First-principles data

evGW0@r²SCAN run on Li2SrPH (Cmcm) finished: calculated Eg (direct) = 3.031 eV
PBEsol+D3 run on rhombohedral Sr2BiSbO6 (R-3), at 4 GPa finished: calculated Eg (direct) = 2.891 eV
evGW0@r²SCAN run on rhombohedral silver cyanide (AgCN) (R3m), biaxial ε∥ = -1%, (11-20) plane finished: calculated Eg (direct) = 6.463 eV
HSE12 run on monoclinic Cu2MgGeS2Se2 (C2) finished: calculated Eg (direct) = 2.079 eV
hybrid DFT (HSE06) run on YGeTaO6 (P42nm) finished: calculated Eg (direct) = 4.306 eV
PBEsol0 run on triclinic C8H7ClO2Ru (P-1), at 2 GPa finished: calculated Eg (direct) = 4.729 eV
DD-RSH-CAM run on rhombohedral Cd2AlIn3S8 (R-3m) finished: calculated Eg (direct) = 2.899 eV
HSE06+D3 run on Ga3AlTeSe3 (P3m1) finished: calculated Eg (direct) = 1.449 eV
DFT (PBEsol) run on monoclinic AgCNS (C2/c), +3% [100] uniaxial strain finished: calculated Eg (direct) = 2.510 eV
hybrid DFT (HSE06) run on CaK2Se2 (P-3m1), -0.8% biaxial strain in the (10-10) plane finished: calculated Eg (direct) = 3.062 eV, hole effective mass mh* harmonically averaged over directions = 2.293 mₑ, strain energy = 0.457 meV/atom, avg. in-plane stress (+ = tension) = -0.268 GPa
hybrid DFT (HSE06) run on CdAuF5 (P-1), -1.5% biaxial strain in the (001) plane finished: calculated Eg (direct) = 4.566 eV, hole effective mass mh* harmonically averaged over directions = 1.995 mₑ
M05 run on zinc-blende cadmium(II) oxide finished: calculated Eg (direct) = 2.210 eV [experiment: CdO (Fm-3m): smallest direct gap 2.28 eV]
PBEsol+D3(BJ) run on monoclinic C2H2Cl4 (P21/c) finished: calculated Eg (direct) = 5.188 eV
DFT (r2SCAN) run on α-PbO2-type magnesium hydride finished: calculated Eg (direct) = 4.424 eV
DFT (r2SCAN) run on orthorhombic CdSnMg2O4 (Pmm2) finished: calculated Eg (direct) = 1.487 eV
LC-ωPBE run on monoclinic CsTaAs2O8 (C2/m), biaxial ε∥ = +1%, (010) plane finished: calculated Eg (direct) = 10.87 eV
hybrid DFT (HSE06) run on rhombohedral Pb2Lu2ZnW2O12 (R-3) finished: calculated Eg (direct) = 3.697 eV
LDA (VWN) run on tetragonal thallium indium ditelluride (I4/mcm), biaxial ε∥ = -1%, (100) plane finished: calculated Eg (direct) = 0.576 eV
LC-ωPBE run on BeCd3Te4 (I-42m), +1.12% shear strain between [100] and [001] finished: calculated Eg (direct) = 6.362 eV
HSEsol run on trigonal Zr2TiS2Se4 (P3m1), biaxial ε∥ = +1%, (0001) plane finished: calculated Eg (direct) = 0.848 eV
hybrid DFT (HSE06) run on rhombohedral C13P2 (R-3m) finished: calculated Eg (direct) = 3.344 eV
DFT (r2SCAN) run on triclinic InC4O2F2 (P-1) finished: calculated Eg (direct) = 1.462 eV
DFT (r2SCAN) run on SrCaSnP2 (Cmc21) finished: calculated Eg (direct) = 0.981 eV
GW (G0W0@r²SCAN) run on trigonal SiSn (P-3m1) (remark: doubtful) finished: calculated Eg (direct) = 0.771 eV
hybrid DFT (HSE06) run on rhombohedral BeCd6Se7 (R3) finished: calculated Eg (direct) = 1.802 eV, hole effective mass mh* harmonically averaged over directions = 0.297 mₑ
DSH run on tetragonal nitrogen (N) (P42/mnm) finished: calculated Eg (direct) = 14.73 eV [experiment: N2 (Pa-3): optical gap 8.5 eV (film, 6 K, VUV absorption)]
revM11 run on monoclinic carbon dioxide (CO2) (C2/c), at 6 GPa finished: calculated Eg (direct) = 14.54 eV
DFT (PBEsol) run on tetragonal Hf3ZrO8 (P-4m2), biaxial ε∥ = -2%, (001) plane finished: calculated Eg (direct) = 4.481 eV
B3LYP run on monoclinic Cd8S6TeSe (Pm) finished: calculated Eg (direct) = 2.138 eV, median energy of optical excitations = 6.633 eV
HSE06+D3 run on monoclinic C6H5AsO3 (P21/m), at 1 GPa finished: calculated Eg (direct) = 3.223 eV
DD-PBE0 run on trigonal InAl3As2P2 (P3m1), -0.5% [11-20] uniaxial strain finished: calculated Eg (direct) = 2.240 eV
PBEsol0 run on ZnAg2SnS4 (I222) finished: calculated Eg (direct) = 3.067 eV